Computed values

According to r²SCAN+rVV10, tetragonal GaMnNi2 (I4/mmm) has a volume of 12 A^3/atom.
At the r²SCAN+rVV10 level, cubic BC4LiN4(110) surface (P-43m) shows a surface formation energy of 0.3 J m⁻².
At the r²SCAN+rVV10 level, orthorhombic Mo3N2(010) surface (Immm) shows a surface formation energy of 2.2 J m⁻².
According to G₀W₀@r²SCAN (with r²SCAN's spin-orbit coupling added), tetragonal AgAlSe4Zn2 (I-4) has a calculated minimum direct band gap (G0W0+SOC) of 2.31 eV and a calculated ΔE_g (direct minus fundamental, SOC-corrected G0W0) of 0.00 eV.
According to r2SCAN meta-GGA, orthorhombic CFe10Ga3La (Fmm2) has a maximum local moment m_max of 2.98 μB, a magnetization of 0.00 T, an abs((N_↑ − N_↓)/(N_↑ + N_↓)) at E_F of 0.00 % and a lowest energy among non-FM spin configurations, referenced to FM of -4 meV per magnetic atom.
At the r2SCAN meta-GGA level, Hg at infinite dilution in tetragonal FeGe2 (I4/mcm) shows a solution enthalpy ΔH_sol of mercury of 1.15 eV, a ΔH_sol(Hg) at saturation of 1.15 eV and a ΔV per Hg atom of 8.6 Å^3.
According to r2SCAN meta-GGA, the (001) surface of Sc3Mg2Os (Cmmm) has a surface formation energy of 0.9 J m⁻².
According to r2SCAN meta-GGA, tetragonal CuGaHg2Se4(101) surface (I-42m) has a surface formation energy of 0.3 J m⁻².
According to r2SCAN meta-GGA, monoclinic BaNi3Si2 (C2/m) has a density ρ of 5.88 g/cm³, an energy above the convex hull of competing phases of 96 meV atom⁻¹, a cohesive energy E_c of 4.66 eV/atom and a DOS at E_F of 0.62 per eV per atom.
At the an optimally tuned hybrid with spin-orbit coupling level, CuPN2 (I-42d) shows a calculated E_gap of 3.8 eV.
According to r²SCAN+rVV10, 2H delafossite AgAlO2 has a volume of 11 A^3/atom. When it is measured, the volume is 11.09 Å³/atom (diffraction).
At the r2SCAN meta-GGA level, monoclinic Ir2O6Sc (P2_1/m) shows a modulus of elasticity in shear of 89 GPa and an elastic modulus of 234 GPa.